At the r2SCAN+rVV10+SOC level, Pb3C2Ge in P3m1 shows a density of states N(E) averaged over approximately EF ± 0.4 eV of 0.196 states/eV per atom. According to PET-OMAD-S+D3(BJ) (machine-learned potential), ordered Ga0.5Al0.5P in P-4m2 has a Hill shear modulus of 43.58 GPa, a Young's modulus (Voigt–Reuss–Hill average) of 111.8 GPa, an elastic stiffness constant C11 of 154.1 GPa, an elastic stiffness constant C12 of 36.96 GPa, an elastic stiffness constant C13 of 66.67 GPa and an elastic stiffness constant C33 of 124.4 GPa. According to PBE, V2PBr in Amm2 (at 10 GPa) (remark: doubtful) has a lattice parameter a of 6.576 Å, a unit cell dimension c of 5.518 Å, an average distance from each atom to its closest neighbor of 2.394 Å, a smallest first-neighbour distance of phosphorus of 2.320 Å, a longest P bond length in the first coordination shell of 2.333 Å and a volume change of -19.82 %. At the WC level, Re3Mn3In2C2 in Pmmm (remark: not the ground state) shows a density of states N(E) averaged over approximately EF ± 0.2 eV of 0.831 states/eV per atom, a spin polarization near the Fermi level of -0.23 % and a largest atomic spin magnetic moment of 2.521 μ_B. At the r2SCAN level, Al3Ni2 in R-3m shows a density of states N(E) averaged over approximately EF ± 0.2 eV of 0.606 states/eV per atom. At the GFN1-xTB (tight binding) level, a sheet of C (uniaxially strained in-plane by +1%, normal to a shortest lattice vector) shows a strain energy Es of 2.788 meV/atom and a 2D uniaxial stress σ (positive in tension) of 3.405 N/m. According to GFN1-xTB (tight binding), 21R-SiC in R3m (+0.8% biaxial strain in the (0001) plane) has an orientationally averaged effective hole mass (harmonic average) of 0.921 m₀. In the lab, unstrained SiC (4H, P63mc) shows a hole mass of 1 m_e (density-of-states). At the rVV10 level, SnGeBi4Se8 in C2/m shows a mean atomic volume of 29 Å³ per atom. At the PBE+U level, ordered Cs0.5Na3.5MnO3 in C2/m shows a mean atomic volume of 18 Å³ per atom. According to r2SCAN, YNbO4 in Cmmm has a mean atomic volume of 13 Å³ per atom. In experiments on YNbO4 (C2/c), the volume is 12.22 Å³/atom (diffraction). According to PBE, ZrTi2NiSi4 in Pm has a smallest first-neighbour distance of silicon of 2.355 Å and a longest Si bond length in the first coordination shell of 2.921 Å. According to rSCAN, HfW2CrN2 in P4mm has a density of states N(E) averaged over approximately EF ± 0.2 eV of 0.343 states/eV per atom. According to r2SCAN+D3(BJ), H2O in P42nm has a mean atomic volume of 6 Å³ per atom. As measured, H2O (R-3) has a volume of 8.32 Å³/atom (diffraction). According to PBE0, YLuCl6 in C2 has a calculated direct gap Eg,dir of 6.909 eV. According to LDA, ordered CdS0.25Se0.5Te0.25 in Pm (ε_biax = +2% in the (001) plane) has a strain energy Es of 5.256 meV/atom and a mean in-plane stress σ∥ (positive = tensile) of 1.489 GPa. At the PBEsol level, SiO2 in Ima2 (ε_biax = -0.8% in the (001) plane) (remark: doubtful) shows an orientationally averaged effective hole mass (harmonic average) of 3.550 m₀. According to PBEsol, Ni3Au4 in Cm (opposite spins on successive (010) layers) has a net spin moment of 0.0 μ_B/atom. At the MS2 level, L12 Pt3Sn shows a formation energy of -0.5 eV per atom. As measured, Pt3Sn (Pm-3m) has a formation enthalpy of -200 kJ/mol (give or take 0.022, at 298 K, by direct calorimetry). At the HSE06 level, a sheet of BiScSTe2 (in-plane εxx = εyy = +2%) (remark: doubtful) shows an E_vac − E_CBM of 5.1 eV. At the PBE level, ZrTiS4 in P-4m2 shows a mean atomic volume of 20 Å³ per atom. At the PBE level, ordered Ta0.5Nb0.5P in P3m1 shows a mean atomic volume of 20 Å³ per atom. According to GFN1-xTB (tight binding), Mo2S3 in P21/m (ε_biax = -2.4% in the (100) plane) (remark: doubtful: it relaxed to a cell whose proportions differ from the given one's by over 8%) has a mean atomic volume of 18 Å³ per atom. In experiments on unstrained Mo2S3 (P21/m), the volume is 16.48 Å³/atom (diffraction). According to LDA, CdS in P63mc (strained +3.6% in shear between [11-20] and [1-100]) has an orientationally averaged effective hole mass (harmonic average) of 0.235 m₀. Experiment gives unstrained CdS (wurtzite, zincblende) a hole mass of 0.8 m_e (300 K). According to PBE, ordered GaP0.6As0.4 in I-4m2 has a lattice parameter a of 3.962 Å, a unit cell dimension c of 27.97 Å, a mass density of 4.473 g cm⁻³ and an average distance from each atom to its closest neighbor of 2.413 Å. According to LDA, RbNa5S6 in Amm2 ((010) plane strained biaxially by +3%, remaining dimensions unchanged) has a calculated Eg of 0.7 eV. At the PET-OMat-S (machine-learned potential) level, WN2 in P63/mmc shows a mean atomic volume of 10 Å³ per atom. In experiments on WN2 (R-3m), the volume is 13.18 Å³/atom (diffraction). At the PBEsol level, ordered Hf0.5Zr0.25Ti0.25O2 in C222 ((001) plane strained biaxially by +1.5%, remaining dimensions unchanged) shows a strain energy Es of 7.126 meV/atom and a mean in-plane stress σ∥ (positive = tensile) of 5.549 GPa. According to WC, AlB2-type HfB2 in P6/mmm has a density of states N(E) averaged over approximately EF ± 0.2 eV of 0.099 states/eV per atom. According to PBE+D3(BJ), AlBNP in P-6m2 (strained +1.5% in shear between [1-100] and [11-20]) (remark: doubtful) has a static dielectric constant κ of 16. According to vdW-DF-cx, a sheet of GeBi2Te4 (in-plane εxx = εyy = +2%) (remark: doubtful) has an IP of 5.4 eV. At the HSE06@PBE level, Li2BiAsO6 in R3 shows a calculated Eg of 3.2 eV. According to PBEsol, a sheet of PdTe2 has an IP of 5.2 eV.